First-principles data

We ran DFT (r2SCAN) on HoPd5Ge3 (Amm2) and found that its volume is 16 Å³/atom.
When ScAl3(BO3)4 (No. 155) is calculated with DFT (r2SCAN), the volume is 9 Å³/atom.
When BaCuScTe3 (No. 63) is calculated with hybrid DFT (HSE06), the volume is 29 Å³/atom.
We ran DFT (r2SCAN) on Ca4Y2NiPt (No. 38) and found that its volume is 30 Å³/atom.
When Tc2AlSi (Fm-3m) is calculated with DFT-PBE, the volume is 14 Å³/atom.
We ran r²SCAN+rVV10 on NiSe6I2 (No. 2) and found that its volume is 28 Å³/atom.
We ran DFT (LDA) on Ba2ZnH6 (Fm-3m) and found that its volume is 13 Å³/atom.
When Na4SrP2 (No. 166) is calculated with r²SCAN+rVV10, the volume is 23 Å³/atom.
When Li3IrAl2 (No. 123) is calculated with DFT (r2SCAN), the volume is 16 Å³/atom.
When BiHg3S4Cl (No. 186) is calculated with DFT (r2SCAN), the volume is 26 Å³/atom.
As measured, H2O (I41/amd) has a volume of 6.20 Å³/atom (diffraction). We ran r²SCAN+rVV10 on water (H2O) (No. 141) and found that its volume is 6 Å³/atom.
We ran r²SCAN+rVV10 on KHSe (P4mm) and found that its volume is 23 Å³/atom.
When GaPH2Cl2 (Imm2) is calculated with r²SCAN+D4, the volume is 20 Å³/atom.
When Li6GeSi2O9 (No. 36) is calculated with DFT (r2SCAN), the volume is 10 Å³/atom.
When LiPb2SbTe4 (No. 166) is calculated with r²SCAN+rVV10, the volume is 31 Å³/atom.
We ran DFT (r2SCAN) on L21 Co2FeAl and found that its volume is 11 Å³/atom.